Computed values

## BeCd₂SeTe₂ (space group No. 44)
r2SCAN+D4+SOC results
calculated lowest direct band-gap energy E_dir: 1.230 eV

## B₅N₂P₂As (space group No. 119), -3% strain along [001], no Poisson relaxation
r2SCAN meta-GGA results
calculated lowest direct band-gap energy E_dir: 0.359 eV

## ordered Mg₀.₄Cd₀.₆S (space group No. 160), 0.5 GPa
HSE06 hybrid DFT results
calculated lowest direct band-gap energy E_dir: 2.738 eV

## RbIBr2 (space group P63/mmc)
HSE06 hybrid DFT results
calculated lowest direct band-gap energy E_dir: 3.106 eV

## MgAu₂SiTe₄ (space group No. 82)
TPSSh results
calculated lowest direct band-gap energy E_dir: 0.791 eV

## TiSn₂S₂Se₄ (space group No. 164)
HSE06 hybrid DFT results
calculated lowest direct band-gap energy E_dir: 0.822 eV

## ordered Ga₀.₇₅Al₀.₂₅P₀.₂₅As₀.₇₅ (space group No. 25)
mBEEF results
remark: doubtful: the cell may not be fully relaxed
calculated lowest direct band-gap energy E_dir: 1.472 eV

## Si2GeSn (space group Fmm2), at 3 GPa
HSE06 hybrid DFT results
calculated lowest direct band-gap energy E_dir: 0.713 eV

## P₂OSeS (space group No. 1), in the unit cell of As₂OSeS
HSE06 hybrid DFT results
remark: doubtful: the cells may differ in a second way, such as a distortion that only some of them made, so their differences needn't come from the stated change
calculated lowest direct band-gap energy E_dir: 2.497 eV

## ZnCd₂Se₃ (space group No. 9)
DD-PBE0 results
calculated lowest direct band-gap energy E_dir: 1.635 eV
observed: ZnCd2Se3 (alloy, P63mc): band gap = 1.99 eV (295 K, photoluminescence)

## Na3As-type Na₃Sb
LDA (VWN) results
calculated lowest direct band-gap energy E_dir: 0.372 eV
observed: band gap = 1.1 eV (hexagonal, n-type photocathode)

## ordered In₀.₂₅Ga₀.₅Al₀.₂₅Sb (space group No. 111), biaxially strained by +2% in the (001) plane
evGW@r2SCAN results
calculated lowest direct band-gap energy E_dir: 0.610 eV

## PtMg₂O₄ (space group No. 55)
revM11 results
calculated lowest direct band-gap energy E_dir: 9.902 eV

## Ag2LiAsSe4 (space group I-4)
HSE06 hybrid DFT results
calculated lowest direct band-gap energy E_dir: 1.433 eV
hole effective mass (harmonic mean over directions): 0.483 mₑ

## Ag₂BaSe₂ (space group No. 164), in the unit cell of SrAg₂Se₂
HSE06 hybrid DFT results
calculated lowest direct band-gap energy E_dir: 1.701 eV

## ordered Ga₀.₂₅Al₀.₇₅P₀.₇₅Sb₀.₂₅ (space group No. 8), 1 GPa
MN12-SX results
calculated lowest direct band-gap energy E_dir: 1.049 eV

## ordered Zn₂Sn₀.₅Si₀.₅O₄ (space group No. 216)
DD-r2SCANH results
calculated lowest direct band-gap energy E_dir: 4.409 eV

## AlAsO₄ (space group No. 13)
r2SCAN+D3(BJ)-ATM results
calculated lowest direct band-gap energy E_dir: 3.462 eV

## cubic AlN (space group No. 216)
PBEsol+D3 results
calculated lowest direct band-gap energy E_dir: 4.114 eV
observed: AlN (F-43m): smallest direct gap = 5.93 eV (film, spectroscopic ellipsometry)

## PbSnSi₂O₈ (space group No. 35)
HSE06 hybrid DFT results
calculated lowest direct band-gap energy E_dir: 2.789 eV
hole effective mass (harmonic mean over directions): 1.623 mₑ
VRH shear modulus G: 122.6 GPa
Hill Young's modulus EH: 311.6 GPa
VRH Poisson's ratio: 0.271
polycrystalline longitudinal sound velocity: 7.481 km s⁻¹

## ordered KBa₀.₅Sr₀.₅I₃ (space group No. 146), biaxially strained by -1% in the (0001) plane
HSE06 hybrid DFT results
calculated lowest direct band-gap energy E_dir: 5.151 eV

## BaTiAs2O8 (space group P-3)
B3LYP results
calculated lowest direct band-gap energy E_dir: 5.072 eV

## zinc blende HgTe, 4 GPa
HSE06 hybrid DFT results
calculated lowest direct band-gap energy E_dir: 0.156 eV
observed: HgTe (zincblende, F-43m) at ambient pressure: band gap = 0.0 eV (298 K, zero-gap, direct)

## NaPN2 (space group Fd-3m)
DFT (PBEsol) results
calculated lowest direct band-gap energy E_dir: 0.340 eV